Formula & Space group & Case & measured & Theory & Remark & Result \\
\hline
SrMg$_2$Ag$_4$ & I4/mmm, No. 139 & - & - & r2SCAN & - & formation energy -0.23 eV atom⁻¹ \\
SrAu$_2$SiSe$_4$ & I222, No. 23 & - & - & r2SCAN+rVV10 & - & shear modulus G 11 GPa; Young's modulus 29 GPa \\
3R-CaGe$_2$ & - & - & - & r2SCAN & - & formation energy -0.56 eV atom⁻¹ \\
beta-Ag$_2$Te & P2$_1$/c, No. 14 & - & density = 8.4 g/cm³ (hessite, monoclinic, specific gravity of mineral), cohesive energy = 2.82 eV per atom (heats of formation) & r2SCAN+rVV10 & - & crystal density 8.45 g cm⁻³; signed distance to the hull of all other phases (positive above) -46 meV/atom; cohesive energy E$_c$ 3.03 eV atom⁻¹; DOS at E$_F$ 0.01 per eV per atom \\
GeSi$_2$S$_6$ & C2/c, No. 15 & - & - & strained cells' levels (r2SCAN, without spin-orbit coupling) & - & DP constant for holes 1.3 eV \\
Na$_7$SbO$_6$ & R3, No. 146 & - & - & r2SCANh & - & formation energy -1.58 eV atom⁻¹ \\
RuTeSe & P2$_1$3, No. 198 & start: r²SCAN & - & G0W0 from r2SCAN & - & minimum direct band gap E$_g$ (G0W0 on r2SCAN) 0.73 eV; direct QP gap minus fundamental QP gap (G_0W_0 from r2SCAN) 0.19 eV \\
NaFeAlH6 & P312 & - & - & HSE06 & - & calculated E$_g$^dir 3.50 eV \\
Al$_4$Se$_3$S$_2$ & C2/m, No. 12 & - & - & r2SCAN+rVV10 & - & shear modulus G 40 GPa; Young's modulus 100 GPa \\
Ca$_2$ZnGe$_3$(0001) slab & P6$_3$/mmc, No. 194 & - & - & r2SCAN & - & surface energy γ 1.10 J/m² \\
PdSe & P4$_2$/m, No. 84 & - & - & r2SCAN & only rough, in a semimetal & middle principal plasma frequency normalised by the highest 0.96 \\
VIrBe4 & F-43m & - & - & r2SCAN & - & formation energy -0.53 eV atom⁻¹ \\
CuMnGaS3 & Cm & - & - & r2SCAN & - & calculated VBM–CBM gap 1.22 eV \\
NaReF$_6$ & P4$_2$/mcm, No. 132 & - & - & r2SCAN with the gap of HSE06, with independent particles & - & thin-film extinction coefficient (k) at λ = 193 nm 0.39; film refractive index at 193 nm 2.02 \\
wolframite-type ScTaO4 & P2/c & temperature: 300, mass of: Ta, mass: 92.9 & - & Boltzmann equation in r2SCAN, with Ta's mass set to 92.9 & - & relative coherence contribution to the lattice thermal conductivity at 300 K (BTE, r2SCAN, one element's mass changed) 4.52 %; r2SCAN BTE 4ph share of heat-carrying phonon scattering at T = 300 K with mass substitution on one element 3.3 %; phonon MFP at 50% κ$_L$ accumulation at 300 K from the r2SCAN BTE with the atomic mass of one element modified 30.4 nm; κ$_{ph}$,a (300 K, r2SCAN BTE, modified mass for one atomic species) 10.72 W m-1 K-1; b-axis lattice thermal conductivity at 300 K (BTE, r2SCAN) with the atomic mass of one element changed 7.73 W m-1 K-1; κ$_{ph}$ ∥ c (300 K, phonon BTE, DFT-r2SCAN, modified mass for one element) 12.81 W m-1 K-1 \\
anti-CdI2-type Ti$_2$O(01$\bar{1}$2) slab & P$\bar{3}$m1, No. 164 & - & - & r2SCAN & - & surface energy γ 2.00 J/m² \\
Ca$_2$Hf$_7$O$_{16}$ & R$\bar{3}$, No. 148 & - & - & r2SCAN with the gap of HSE06, with independent particles & - & thin-film extinction coefficient (k) at λ = 193 nm 0.09; film refractive index at 193 nm 2.65 \\
PbSb2Te4 & R-3m & - & - & r2SCAN+rVV10 & - & lattice thermal conductivity along the a axis at 300 K from the Boltzmann transport equation with r2SCAN 1.31 W m-1 K-1; BTE-calculated b-direction phonon thermal conductivity κ$_{ph}$ at 300 K in r2SCAN 1.31 W m-1 K-1; lattice thermal conductivity κ$_L$ in the c direction at 300 K from the phonon BTE with the r2SCAN functional 0.56 W m-1 K-1; Λ$_{50}$ at 300 K (phonon BTE, r2SCAN) 8.8 nm; average lattice thermal conductivity κ$_L$ at 300 K without isotope scattering (Boltzmann transport equation, r2SCAN) 1.06 W m-1 K-1; fractional four-phonon contribution to the inverse lifetime of heat-carrying phonons at 300 K from Boltzmann transport theory at the r2SCAN level 11.0 % \\
Te$_2$O$_5$(102) slab & P2$_1$, No. 4 & - & - & r2SCAN & - & surface energy γ 0.75 J/m² \\
La$_7$Rh$_5$ & C2/m, No. 12 & - & - & r2SCAN & - & intrinsic London penetration depth from r²SCAN, with any correction for spin-orbit coupling 88 nm; ξ$_{clean}$ (r²SCAN, incl. spin-orbit coupling correction, if any) 389 nm; r2SCAN λ⟨ω²⟩ with spin-orbit correction where applied 39 meV²; logarithmic average phonon frequency ω$_{log}$ 6.4 meV \\
SrAu$_2$Sb$_2$ & P2$_1$/m, No. 11 & - & - & linear response in r2SCAN & - & r2SCAN electron-phonon coupling strength 0.66 \\
mcbirneyite (Cu$_3$V$_2$O$_8$) & - & - & - & r2SCAN+U & - & mean free path at which the normalized cumulative κ$_{ph}$ reaches 0.5 at 300 K in r²SCAN+U BTE calculations 5.2 nm; four-phonon scattering fraction for heat-carrying modes at 300 K from the Boltzmann transport equation with r2SCAN+U 25.0 %; ratio of polycrystalline (50 nm grains) to single-crystal lattice thermal conductivity at 300 K in r2SCAN+U 81.8 % \\
ZnMnSnO$_4$ & P4$_1$22, No. 91 & - & - & r2SCAN+U & - & atomic volume 12.1 A^3/atom \\
MgZr$_2$O$_5$ & Cmcm, No. 63 & - & - & DD-RSH-CAM with spin-orbit coupling & - & calculated DD-RSH-CAM direct–fundamental gap difference E$_g$,dir − E$_g$ 0.14 eV \\
Ta$_3$N$_5$(023) slab & Cmcm, No. 63 & - & - & r2SCAN & - & surface energy γ 1.29 J/m² \\
Cs$_2$IrOCl$_5$ & Cmcm, No. 63 & gap: HSE06, wavelength: 589, thickness: 500 & - & r2SCAN with independent particles and HSE06's gap, at 589 nm & - & index of refraction at λ = 589 nm (if hν is below the direct bandgap) 1.91; refractive-index anisotropy Δn at 589 nm (when below the direct energy gap) 0.093 \\
LiI & P63/mmc & - & LiI (Fm-3m): band gap = 6.0 eV & DD-r2SCANH with spin-orbit coupling & - & calculated VBM–CBM gap 6.22 eV \\
ordered GaSb$_{0.25}$As$_{0.75}$(210) slab & P$\bar{4}$3m, No. 215 & - & - & r2SCAN+rVV10 & - & surface energy γ 0.99 J/m² \\
spinel CdAl$_2$O$_4$ & - & - & - & HSE06 & - & calculated E$_g$^dir 4.48 eV \\
pyr-FeF$_3$ & - & - & volume = 17.20 Å³/atom (diffraction) & r2SCAN+U & - & atomic volume 17.4 A^3/atom \\
AgInSnS$_4$ & P4$_1$22, No. 91 & carriers: both & - & HSE06 & - & minimum vertical separation between the two lowest conduction bands near the CBM (HSE06, up to 5 eV) 0.39 eV; hole mass m$_h$ along the lowest-mass direction with the HSE06 hybrid functional 0.87 m_0; largest eigenvalue of the HSE06 hole effective mass tensor 0.91 m_0; assured hole DOS mass m$_{dh}$ calculated with the HSE06 hybrid functional 2.08 m_0; hole Fermi surface complexity factor (HSE06) 10.1; assured HSE06 complexity factor for holes 4.0 \\
OsSbTe & P21/c & - & - & HSE06 & - & calculated VBM–CBM gap 1.46 eV \\